{"formula": "Ta2AgPt5", "sg": "P4/mmm", "xc": "DFT (PBEsol)", "bulk modulus [GPa]": 275}
{"formula": "Sc3Pd2Cu", "sg": "P4/mmm", "xc": "DFT (PBEsol)", "bulk modulus [GPa]": 115}
{"formula": "TiW4", "sg": "I4/m", "xc": "EAM (force field)", "bulk modulus [GPa]": 246}
{"formula": "HgAlSCl", "sg": "P3m1", "xc": "PET-MAD-S 1.6+D3(BJ) (machine-learned potential)", "bulk modulus [GPa]": 23}
{"formula": "CdHg2Zn2S5", "sg": "R3m", "xc": "DFT (PBEsol)", "bulk modulus [GPa]": 65}
{"formula": "RbCa2TaO5", "sg": "Immm", "xc": "DFT (PBEsol)", "bulk modulus [GPa]": 117}
{"formula": "ZrS2", "sg": "C2/m", "measured": "ZrS2 (P-3m1): bulk modulus 32.7 GPa (powder, synchrotron XRD without pressure medium)", "xc": "DFT (r2SCAN)", "bulk modulus [GPa]": 51}
{"formula": "AgTaO3", "sg": "R-3c", "xc": "DFT (PBEsol)", "bulk modulus [GPa]": 199}
{"formula": "TiRu6Rh", "sg": "Fm-3m", "xc": "PET-OMat-S (machine-learned potential)", "bulk modulus [GPa]": 256}
{"formula": "K2Ta2SeS3", "sg": "P3m1", "xc": "DFT (PBEsol)", "bulk modulus [GPa]": 77}
{"formula": "TiCu3", "sg": "P4/mmm", "xc": "DFT (PBEsol)", "bulk modulus [GPa]": 150}
{"formula": "Zr3Ru3Ir3Al2In", "sg": "Imm2", "xc": "MACE-MPA-0 (machine-learned potential)", "bulk modulus [GPa]": 208}
{"formula": "YNi2Ga2C", "sg": "P4/mmm", "xc": "HISS", "bulk modulus [GPa]": 155}
{"formula": "HfRhPtZn", "sg": "I-4m2", "xc": "MACE-MPA-0 (machine-learned potential)", "bulk modulus [GPa]": 196}
{"formula": "CaSc2Ni3", "sg": "P4/mmm", "xc": "DFT (PBEsol)", "bulk modulus [GPa]": 86}
{"formula": "Sc3Se", "sg": "Cmcm", "xc": "DFT (PBEsol)", "bulk modulus [GPa]": 75}